Computed values

At the N12-SX level, the monoclinic PbBa4At4 (110) surface (C2/m, no. 12) (9.6 Å film) shows an ionization potential of 2.96 eV.
According to r2SCAN+D3(BJ)-ATM, substitutional Ge on the In site (14-fold site) in tetragonal In4AgY5 (P4/mmm, no. 123) (1 in 16) has a substitution energy of -0.09 eV.
According to r2SCAN+rVV10, substitutional Zr on the Cd site in hexagonal CdTe (1 in 18) (remark: doubtful: the moment doesn't fit the electron count, so bands are partly filled on this k-mesh) has a net spin moment of the cell of 1.75 μB and a largest spin moment on one atom of 1.079 μB.
According to HISS, cubic WV (Fd-3m, no. 227) has a density of states within about 0.2 eV of the Fermi level of 0.803 states/eV per atom and a mean Fermi velocity of 5.755 10⁵ m/s.
According to BLYP, TaIrGe (Pnma) (remark: doubtful: it includes the strain energy of another functional's geometry) has an energy of formation of -0.20 eV per atom.
According to PBEsol, cubic GaFeMnV (F-43m, no. 216) (remark: without LO-TO splitting) has a top optical phonon of 282 cm⁻¹.
At the RS-DDH level, tetragonal ordered PbS0.5Se0.5 (P4/nmm, no. 129) shows a calculated widest gap near the Fermi level of 0.652 eV and a calculated gap between filled and empty levels of 0.652 eV. As measured, PbS0.5Se0.5 (alloy, Fm-3m) has a band gap of 0.33 eV (300 K).
At the PBEsol level, MnPd5Ni6 (Pmm2) shows a lattice constant a of 2.650 Å, a lattice constant b of 4.218 Å, a lattice constant c of 13.41 Å, a density of 10.40 g/cm³, a mean distance to the nearest neighbour of 2.523 Å and a mean distance from Pd to its 12 nearest neighbours of 2.637 Å.